According to PET-MAD-S 1.6 (machine-learned potential), tantalum oxide (Ta2O5) (space group Cmmm) (-2% biaxial strain in the (100) plane) has a total energy per atom referenced to zero strain of 17.38 meV per atom and an average in-plane stress (σ_xx + σ_yy)/2 (tensile > 0) of -10.32 GPa.

At the PBEsol level, hafnium germanide (HfGe) (space group Cmcm) shows a D(E) averaged from about 0.4 eV below to about 0.4 eV above E_F of 0.354 states/eV per atom.

At the HSE06 level, cadmium mercury selenide (CdHg2Se3) (space group Cm) shows a theoretical minimum direct band gap of 0.384 eV.

According to PBE+D3(BJ), tantalum niobium selenide (TaNb2Se6) (space group C2/m) (+3% biaxial strain in the (001) plane) has a distance from Nb to its farthest first-shell neighbor of 2.705 Å and a lattice strain Δd/d_0 of the (001) planes of -1.540 %.

According to LAK, HgAgAsS3 (space group Cc) (-3% biaxial strain in the (001) plane) has an electron effective mass m* of 1.03 mₑ.

According to LDA, ordered Ba0.5Ca0.5RuO3 (space group P4/mmm) (at 10 GPa) (remark: doubtful: the run may have ended in a false, metastable or unconverged electronic or spin state) has a D(E) averaged from about 0.2 eV below to about 0.2 eV above E_F of 0.973 states/eV per atom, a spin polarization ratio near the Fermi energy of 4.27 % and a largest single-site spin moment (m_max) of 0.233 μ_B.

According to MACE-MPA-0+D3(BJ) (machine-learned potential), Yb2SO (space group P4/mmm) has a bulk elastic modulus of 108 GPa.

According to PBEsol, ordered Hf0.25Zr0.75S2 (space group P-43m) has an electron effective mass m* of 0.36 mₑ.

According to PBEsol, GeSi5 (space group Imm2) has a theoretical VBM–CBM gap of 0.4 eV.

At the PBE+D3 level, double perovskite AgCs2SbCl6 (space group Fm-3m) (-3% uniaxial strain along [001], other dimensions held) shows a theoretical VBM–CBM gap of 1.2 eV.

At the PET-OMat-S (machine-learned potential) level, the Lu-Y-Co compound LuYCo4 (space group F-43m) (+2% uniaxial strain along [110]) shows a total energy per atom referenced to zero strain of 1.454 meV per atom and an axial stress under uniaxial loading (tensile positive) of 1.579 GPa.

According to r2SCAN, manganese rhodium nitride (Mn3RhN) (space group Pm-3m) (remark: without LO-TO splitting) has a highest phonon wavenumber at q = 0 (without LO–TO splitting) of 583 cm⁻¹.

According to PBE, ordered Sn0.25Si0.75 (space group P3m1) (+1.6% biaxial strain in the (0001) plane) has a total energy per atom referenced to zero strain of 5.753 meV per atom and an average in-plane stress (σ_xx + σ_yy)/2 (tensile > 0) of 2.382 GPa.

According to PBE, ordered Ge0.625Si0.375 (space group P3m1) (+1.5% biaxial strain in the (0001) plane) has a lowest Γ-point phonon frequency excluding acoustic modes (imaginary reported as negative) of 56.12 cm⁻¹.

According to PET-OMat-S (machine-learned potential), scandium zinc indium oxide (ScZnInO4) (space group R3m) (+0.5% biaxial strain in the (0001) plane) has a total energy per atom referenced to zero strain of 0.642 meV per atom and an average in-plane stress (σ_xx + σ_yy)/2 (tensile > 0) of 1.506 GPa.

According to revTPSS, iron cobalt nickel boride (Fe2CoNi3B6) (space group Amm2) (-1.5% biaxial strain in the (010) plane) has a D(E) averaged from about 0.4 eV below to about 0.4 eV above E_F of 0.425 states/eV per atom, a spin polarization ratio near the Fermi energy of -8.37 % and a largest single-site spin moment (m_max) of 1.232 μ_B.

At the LDA+U level, Sc2RuAlO6 (space group I4/m) shows a D(E) averaged from about 0.2 eV below to about 0.2 eV above E_F of 0.505 states/eV per atom, a spin polarization ratio near the Fermi energy of -78.47 % and a largest single-site spin moment (m_max) of 0.724 μ_B.

According to PBE0, ordered Hf0.5Ti0.5O2 (space group Pmmm) (+1.5% uniaxial strain along [010]) has a theoretical minimum direct band gap of 4.182 eV.

At the PBE level, half-Heusler MgNiBi (space group F-43m) (at 1 GPa) shows a cell volume per atom of 20 Å^3/atom.

At the PBE level, zero-dimensional perovskite Cs4PbBr6 (space group R-3c) shows a cell volume per atom of 45 Å^3/atom. When it is measured, the volume is 42.84 Å³/atom (diffraction).

At the PBEsol level, indium tungsten oxide (InWO3) (space group Pm-3m) (started as R-3c) (remark: doubtful) shows a D(E) averaged from about 0.4 eV below to about 0.4 eV above E_F of 0.248 states/eV per atom.

According to BLYP, cubic WO3 has a cell volume per atom of 14 Å^3/atom. Experimentally, WO3 (P21/c) has a volume of 13.24 Å³/atom (diffraction).

At the PBEsol level, HfWCSn (space group R3m) shows a density ρ of 12.96 g cm⁻³, an average nearest-neighbor distance ⟨d_NN⟩ of 2.357 Å, a lattice parameter a of 3.224 Å, a c-axis lattice parameter of 21.05 Å and an average Sn-site bond length (6 nearest neighbors) of 3.016 Å.

At the LDA level, scandium tantalum oxide (ScTaO4) (space group P-4m2) (at 2 GPa) shows a lattice parameter a of 3.454 Å, a c-axis lattice parameter of 5.055 Å, a density ρ of 7.981 g cm⁻³, an average nearest-neighbor distance ⟨d_NN⟩ of 2.006 Å, a min. Sc–1NN distance of 2.039 Å and a distance from Sc to its farthest first-shell neighbor of 2.039 Å.

At the PBE level, titanium molybdenum nitride (TiMoN2) (space group P63/mmc) (-1% biaxial strain in the (0001) plane) shows a lattice strain Δd/d_0 of the (0001) planes of 0.407 %.

According to MEAM (force field), Pt5Ni3 (space group Cmm2) has an arithmetic mean of the Voigt and Reuss shear moduli of 68.18 GPa, a Young's modulus E in the Hill approximation of 187.3 GPa, a Poisson's ratio from the Hill-averaged bulk and shear moduli of 0.373, a polycrystalline longitudinal sound velocity of 4.386 km s⁻¹, a transverse acoustic velocity v_T in polycrystalline form of 1.971 km s⁻¹ and a Debye temperature from elastic constants of 277.2 K.

At the PBEsol level, CuPt-ordered Ga0.5Al0.5As (space group R3m) (-3% uniaxial strain along [0001]) shows an average lateral strain of 0.668 %.

At the vdW-DF-C09 level, aluminum molybdenum nitride (AlMoN2) (space group P-3m1) shows a formation energy from the elements of -1.1 eV/atom.

According to rVV10, Zr3WS2Se6 (space group P3m1) has a density ρ of 5.739 g cm⁻³, an average nearest-neighbor distance ⟨d_NN⟩ of 2.653 Å, a lattice parameter a of 3.597 Å, a c-axis lattice parameter of 25.71 Å and an average Zr-site bond length (6 nearest neighbors) of 2.692 Å.

According to PBE+D3(BJ), beta-GaSe (+1.6% biaxial strain in the (0001) plane) (remark: without LO-TO splitting) has a highest phonon wavenumber at q = 0 (without LO–TO splitting) of 300 cm⁻¹. In the lab, unstrained GaSe (hexagonal layered (beta), P63/mmc) shows a highest zone-centre phonon of 306.4 cm⁻¹ (single crystal, Raman scattering).

According to PBEsol, ScVMo2 (space group P2/m) (remark: without LO-TO splitting) has a highest phonon wavenumber at q = 0 (without LO–TO splitting) of 298 cm⁻¹.

At the SCAN level, Ca2SbH (space group P-6m2) (at 6 GPa) shows a theoretical minimum direct band gap of 1.993 eV.